Cu₂ZnSnTe₂Se₂ [P1] was studied in r²SCAN+rVV10, where its shear modulus G equals 25 GPa and its Young's modulus equals 67 GPa. Within r²SCAN, the (310) surface of TiFe7 [Im-3m] is found to have a surface formation energy of 2.44 J/m². Within r²SCAN+rVV10, 2H-molybdenum(IV) telluride is found to have a net magnetic moment μ of 0.00 Bohr magnetons per atom. Ag2HgO2 [P43212] was studied in HSE06, where its theoretical bandgap equals 1.39 eV. Within r²SCAN+rVV10, Sc₂SbTe (101̄0) [P6₃/mmc] is found to have a vacuum work function of 3.93 eV. hafnium lead carbide MAX phase was studied in r²SCAN, where its formation enthalpy equals -0.73 eV per atom. Within r²SCAN+rVV10, AgCuZnSiTe₄ [I4̄] is found to have a volume per atom of 27.7 Å^3/atom. KAlSb₄ [Pnma] (start: r²SCAN) was studied in G0W0@r²SCAN, where its lowest direct E_g^QP (G0W0 from r2SCAN) equals 0.88 eV and its direct QP gap minus fundamental QP gap (G_0W_0 from r2SCAN) equals 0.00 eV. Within r²SCAN, Mg3HgO4 [Pmn21] is found to have a net magnetic moment μ of 0.00 Bohr magnetons per atom. barium metasilicate [C2/c] was studied in r²SCAN, of the electrons alone, at long wavelengths, where its double refraction equals 0.033 and its refractive index equals 1.642. Experimentally, BaSiO3 (P212121) has a refractive index of 1.67. Within r²SCAN, TaPt6Zn [P4/mmm] is found to have a B_0 of 259 GPa. Sr₅As₂P₆ [C2/m] was studied in r²SCAN+rVV10, where its formation enthalpy equals -1.05 eV per atom. Within r²SCAN, the (010) surface of Sc12Cu5In [Immm] is found to have a surface formation energy of 1.47 J/m². LaPd2B2C [I4/mmm] was studied in r²SCAN, where its formation enthalpy equals -0.58 eV per atom. Within r²SCAN+rVV10, ScInTe₂ [R3̄m] is found to have a net magnetic moment μ of 0.00 Bohr magnetons per atom. Within r²SCAN, V₃MoRu₂ [Cmmm] is found to have a net magnetic moment μ of 0.00 Bohr magnetons per atom. Hg5Te4S [Imm2] was studied in r²SCAN+rVV10, where its net magnetic moment μ equals 0.00 Bohr magnetons per atom. dolomite-type MgSn(BO₃)₂ was studied in a search for surface states (r²SCAN) (remark: may differ on a face or cut of like energy), where its theoretical extent of unoccupied surface states into the band gap equals 0.51 eV, its theoretical energy by which filled surface states extend into the bandgap equals 1.06 eV and its theoretical total extent of surface states into the band gap equals 1.57 eV. Within r²SCAN, Ta₄InC₂ [Cmcm] is found to have a volume per atom of 14.7 Å^3/atom. Within the study of a defect (r²SCAN, against HSE06's band edges, with one trapped carrier's self-interaction removed), the copper interstitial in magnesium zirconium trioxide [R3c] is found to have a mid-gap defect formation energy in the most favourable chemical-potential limit of 2.75 eV and a Cu_i formation energy (E_F at midgap, elemental Cu reference) of 2.75 eV. Within a Pourbaix diagram (r²SCAN, with tabulated energies of ions and oxides), TaV3C [Pnma] (pH: 7) is found to have a Pourbaix decomposition energy at pH 7 and 1.23 V of 7.11 eV per atom, a fraction of atoms, not counting oxygen and hydrogen, that pass into solution or the gas phase at pH 7 and a potential of 1.23 V of 60 % and a volume ratio of oxygen-containing solid products to the parent phase at pH 7 and 1.23 V of 1.9. Within r²SCAN, Bi16GaSn15O56 [P-1] is found to have a density of 8.36 g/cm^3, an energy above the lowest-energy combination of other phases of 25 meV atom⁻¹, an atomization energy per atom of 4.41 eV per atom and an electronic density of states at the Fermi level N(E_F) of 0.10 per eV per atom. Within a hybrid's calculation of manganese's light (HSE06 ΔSCF on r²SCAN+U's structure, scaled to measurement), silver zinc phosphate [P2₁/c] is found to have a Mn²⁺ emission energy of 2.289 eV. Within r²SCAN+U, Na₂Mn(SO₄)₂ (001) [C2/c] is found to have a surface formation energy of 0.38 J/m².